Computed values

Sn2CuCo(11-20) [#164], 7.9 Å thick by DFT (LDA) → work function 4.71 eV
ordered Hf0.75Zr0.25S1.25Se0.75 [#6], neutral vacant sulfur site (site 2 of 5), simulation box of 24 atoms by DFT (LDA) (remark: doubtful: the moment doesn't fit the electron count, so bands are partly filled on this k-mesh) → net spin moment of the cell 1.523 μB, largest spin moment on one atom 0.334 μB
TiAu4 [I4/m], (001) surface, 5.9 Å film by DFT (PBEsol) → surface energy 1.75 J/m²
ZrSSe [#156], isolated sheet, 3 ML by HSE06@PBE (remark: doubtful) → ionization potential 6.21 eV
cuprite Cu2O, zinc-on-copper substitution, 1/16 substitution by SevenNet-l3i5+D3(BJ) (machine-learned potential) → substitution energy -1.06 eV
ordered Zn0.5Hg0.5S0.5Te0.25Se0.25 [#6] by DFT (PBE) → energy of mixing from ZnHgSSe and ZnHgSTe in the P3m1 structure 1.837 meV/atom
2H-WTe2 [#194], isolated sheet, 3 ML by DFT (LDA) → ionization potential 4.80 eV
NiCoFe(100) [#44], 6.2 Å thick by RPBE (remark: doubtful: it includes the strain energy of another functional's geometry) → surface energy 2.35 J/m²
SrS, (001) surface slab, around 12 angstroms thick, outermost strontium swapped out for magnesium by DFT (PBE) → ionization potential 6.02 eV
LiOH, neutral vacant oxygen site in a sheet, simulation box of 24 atoms by DFT (r2SCAN) (remark: doubtful) → ionization potential 5.21 eV
Sb4S3Se3 [P21/m] by r2SCAN+D4 (remark: doubtful: it includes the strain energy of another functional's geometry) → formation energy -0.33 eV per atom
ZrNiAl [P-62m], (10-10) surface, 17.7 Å film by PET-OMat-S (machine-learned potential) → surface energy 1.96 J/m²
PtSeTe [P3m1] by rev-vdW-DF2 → density of states within about 0.4 eV of the Fermi level 0.341 states/eV per atom
ordered CdS0.5Se0.5 [#156], neutral vacant cadmium site (next to 3 S and 1 Se), simulation box of 36 atoms by DFT (PBE) → calculated widest gap near the Fermi level 1.028 eV, calculated gap between filled and empty levels 0.000 eV
ordered K0.25Li0.75 [#225] by DFT (PBEsol) → density 0.778 g/cm³, mean distance to the nearest neighbour 3.463 Å, lattice constant a 7.997 Å, mean distance from K to its 8 nearest neighbours 3.463 Å, mean distance from Li to its 8 nearest neighbours 3.463 Å
Fe2SrAs2(101) [#139], 7.5 Å thick by DFT (PBE) → density of states within about 0.2 eV of the Fermi level 0.792 states/eV per atom, spin polarisation near the Fermi level -13.32 %, largest spin moment on one atom 2.044 μB
GeBiSbTe4, sheet by DFT (PBE) → calculated widest gap near the Fermi level 0.445 eV, calculated gap between filled and empty levels 0.445 eV
CrMo3C2N2 [P-6m2], (11-20) surface, 7.1 Å film by DFT (LDA) (remark: doubtful: it includes the strain energy of another functional's geometry) → surface energy 3.35 J/m²
LaPd3Se4 [Pm-3n], neutral Pd vacancy, 32-atom cell by DFT (PBE) → mean outward shift of the defect site's first shell of neighbours 0.027 Å, largest shift of a host atom 0.098 Å
Al2O3 [#148], neutral vacant aluminum site (site 2 of 3), simulation box of 40 atoms by SCAN → net spin moment of the cell 3 μB, largest spin moment on one atom 0.299 μB
α-GeS, isolated sheet, layer number N = 1 by rev-vdW-DF2 → ionization potential 5.11 eV [experiment: GeS (orthorhombic layered, Pnma): ionisation energy 5.74 eV (XPS)]
Cd2CaAs2(11-20) [#164], 8.9 Å thick by DFT (PBE) → surface energy 0.59 J/m²
TaRuCoAl [P4mm], (110) surface, 4.4 Å film by DFT (PBE) → work function 4.65 eV
IrLaSi3(100) [#107], 8.6 Å thick by vdW-DF2 (remark: doubtful: it includes the strain energy of another functional's geometry) → surface energy 0.94 J/m²